Computed values

Formula & Space group & Case & Theory & Remark & Result & experiment \\
\hline
MgMnSn & Pnma & - & r2SCAN & - & largest atomic magnetic moment 4.00 μB; saturation magnetisation μ_0M_s 0.00 T; absolute value of the spin polarization at E_F 0.00 %; energy advantage of parallel spin alignment over the best alternative arrangement -71 meV per magnetic atom & - \\
triclinic Sn5AlNa & P1, #1 & temperature: 900, bands: hse06, carriers: electrons, doping: 19 & strained cells' levels (r2SCAN, without spin-orbit coupling) & - & deformation potential constant E_1 for electrons 2.9 eV & - \\
cubic Cu2S (cuprous sulfide) & Pn-3m, #224 & (110) surface & r2SCAN+rVV10 & may be polar & surface energy 0.7 J m⁻² & - \\
hexagonal LaSbSiO6 & P6322, #182 & - & HSE06 & - & theoretical smallest valence-to-conduction band separation at the same k-point 6.12 eV; theoretical E_g (with SOC) 5.83 eV; crystallographic density D_x 5.66 g/cc; E_hull (compound itself excluded from the hull) 34 meV/atom & - \\
KSn3RuF3 & Pm-3m & - & r2SCAN+rVV10 & - & magnetization M 0.0 μ_B/atom & - \\
stibnite Sb2S3 & Pnma & - & r2SCAN+rVV10 & - & mean atomic volume 25 A^3/atom & volume = 24.37 Å³/atom (diffraction) \\
rhombohedral ScAuTe2 & R-3m, #166 & without spin polarization & r2SCAN+rVV10 & - & mean atomic volume 32 A^3/atom & - \\
orthorhombic PF3 (trifluorophosphine) & Pna21, #33 & - & r2SCAN+rVV10 & - & magnetization M 0.0 μ_B/atom & - \\